First-principles data

compound; space group; theory; Reuss bulk modulus at 300 K by r2SCAN [GPa]; experiment
Cu6P2S; I4/mmm; r²SCAN, Reuss's bound at 300 K; 106.3; -
CaAl₂Sb₂O₇; R32, #155; r²SCAN, Reuss's bound at 300 K; 65; -
TmPt₂B; P6₂22, #180; r²SCAN, Reuss's bound at 300 K; 173.1; -
La₃Te₄Br; Pnma, #62; r²SCAN, Reuss's bound at 300 K; 20.4; -
filled skutterudite LaFe₄P₁₂; -; r²SCAN, Reuss's bound at 300 K; 156.5; bulk modulus = 150 GPa (powder, high-pressure synchrotron XRD)
BaNi2P4; Immm; r²SCAN, Reuss's bound at 300 K; 102.2; -
ErGa₃; Pm-3m, #221; r²SCAN, Reuss's bound at 300 K; 71.5; -
Na₂LiBr₃; P-3m1, #164; r²SCAN, Reuss's bound at 300 K; 20; -
MoAsP; Cmc21; r²SCAN, Reuss's bound at 300 K; 162; -
TaRuSb; F-43m; r²SCAN, Reuss's bound at 300 K; 187; -
BiAl2Te2; P-3m1; r²SCAN+D4, Reuss's bound at 300 K; 15; -
Ca₃LuPd₄; Im-3m, #229; r²SCAN, Reuss's bound at 300 K; 67.2; -
xenotime YPO4; I41/amd; r²SCAN, Reuss's bound at 300 K; 138.4; bulk modulus = 149 GPa (zircon, 300 K, synchrotron powder XRD)
ThOsBN; P4/nmm; r²SCAN, Reuss's bound at 300 K; 230.1; -
BaAu4Cd2; I4/mmm; r²SCAN, Reuss's bound at 300 K; 69.4; -
TiWRe2; Fm-3m; r²SCAN, Reuss's bound at 300 K; 298; -
zinc-blende MgSe; F-43m, #216; r²SCAN+rVV10, Reuss's bound at 300 K; 50; MgSe (Fm-3m): bulk modulus = 62.8 GPa (powder, energy-dispersive X-ray diffraction under pressure)
SmNbO₄; P2₁/c, #14; r²SCAN, Reuss's bound at 300 K; 133.6; -
Pa2Os3Al9; Cmcm; r²SCAN, Reuss's bound at 300 K; 152; -
alpha-B₂O₃; -; r²SCAN, Reuss's bound at 300 K; 37.1; B2O3 (amorphous): bulk modulus = 12.1 GPa (293 K)
Hf3Zr3IrAl2; P-62m; r²SCAN, Reuss's bound at 300 K; 115.4; -
marcasite-type RuP₂; -; r²SCAN, Reuss's bound at 300 K; 192; -
GdY(PO₄)₂; I-4m2, #119; r²SCAN, Reuss's bound at 300 K; 136; -
L12 LaSn3; Pm-3m; r²SCAN, Reuss's bound at 300 K; 55; bulk modulus = 51.5 GPa (295 K, from elastic constants of the neutron phonon dispersion)
2H-CuInO₂; P6₃/mmc, #194; r²SCAN, Reuss's bound at 300 K; 129; -
K4Mg4H3F9; Pm-3n; r²SCAN, Reuss's bound at 300 K; 60.1; -
Na₂Sr₂PbO₅; P-1, #2; r²SCAN, Reuss's bound at 300 K; 66; -
Ho₂CrO₆; C2/c, #15; r²SCAN, Reuss's bound at 300 K; 125.2; -
Li₂ZrF₆; P-31m, #162; r²SCAN, Reuss's bound at 300 K; 56.8; -